Ga₂AlAs₃ (Imm2, no. 44), +2% (001) biaxial strain; GFN1-xTB (tight binding); lowest zone-centre optic mode frequency (negative when imaginary) 63.93 1/cm
Ni; MEAM (force field); longitudinal wave velocity of the polycrystalline aggregate 5.913 km s⁻¹; isotropic aggregate VS 3.229 km s⁻¹; ΘD (elastic) 483.4 K; vs experiment: longitudinal speed of sound = 5700 m/s, or 5.7 km/s (293 K), transverse speed of sound = 2.96 km/s (polycrystal, 293 K), Debye temperature = 456 K (calorimetric, specific-heat curve fitting)
L21 Ru₂FeSi; GGA-PBE (remark: doubtful); V/N 12.9 Å^3/atom
PdPtSn8 (C222), +3% uniaxial strain along [100]; PET-MAD-S 1.6 (machine-learned potential); elastic strain energy 4.546 meV atom⁻¹; axial stress under uniaxial loading (tensile positive) 2.004 GPa
VReSe₄ (P6̄m2, no. 187), under 6 GPa pressure; LDA; D(E) averaged from about 0.2 eV below to about 0.2 eV above EF 0.783 states/eV per atom; largest local spin magnetic moment μ_spin 0.000 μB
La2LuAlO6 (P-6m2); GGA-PBE; directionally averaged hole effective mass (harmonic mean) 2.241 m₀
LuCuPI (P3m1, no. 156); mBJ; average electron effective mass 0.48 m₀
scrutinyite-type SnO₂; vdW-DF; B0 140 GPa; vs experiment: bulk modulus = 208 GPa (powder, X-ray diffraction in a diamond anvil cell)
cubic perovskite PbSnO₃; GGA-PBE; density 8.857 g cm⁻³; nearest-neighbor distance averaged over all atoms 2.232 angstrom; a-axis length 4.123 angstrom; ⟨d⟩ from the Sn site to its 6 NNs 2.062 angstrom; vs experiment: PbSnO3 (phase not stated): density = 8.1 g/cm³
HfVSe4 (Pc); MACE-MPA-0 (machine-learned potential); V/N 21.4 Å^3/atom
PtSeTe, freestanding sheet; LDA (remark: doubtful); E_vac − EF 5.28 eV
InGaSb₂ (P3m1, no. 156); GGA-PBEsol (remark: without LO-TO splitting); maximum zone-center phonon frequency (no LO-TO splitting) 205 1/cm
Ga₂AlPAs₂ (I4̄m2, no. 119), -3.6% (100) biaxial strain; GFN1-xTB (tight binding); V/N 21.7 Å^3/atom
Zn₃InAlO₆ (R3m, no. 160), +1.5% strain along [112̄0], no Poisson relaxation; SevenNet-0 (machine-learned potential); elastic strain energy 1.744 meV atom⁻¹; axial stress under uniaxial loading (tensile positive) 3.081 GPa
Ge2Si (I-4m2), +2% biaxial strain in the (110) plane, other dimensions held; GFN1-xTB (tight binding) (remark: doubtful: the gap is so narrow that the bands may be inverted); average electron effective mass 0.32 m₀
MoS₂, freestanding sheet; GGA-PBE; nearest-neighbor distance averaged over all atoms 2.413 angstrom; out-of-plane distance between the outermost atoms 3.127 angstrom; a-axis length 3.183 angstrom; ⟨d⟩ from the S site to its 3 NNs 2.413 angstrom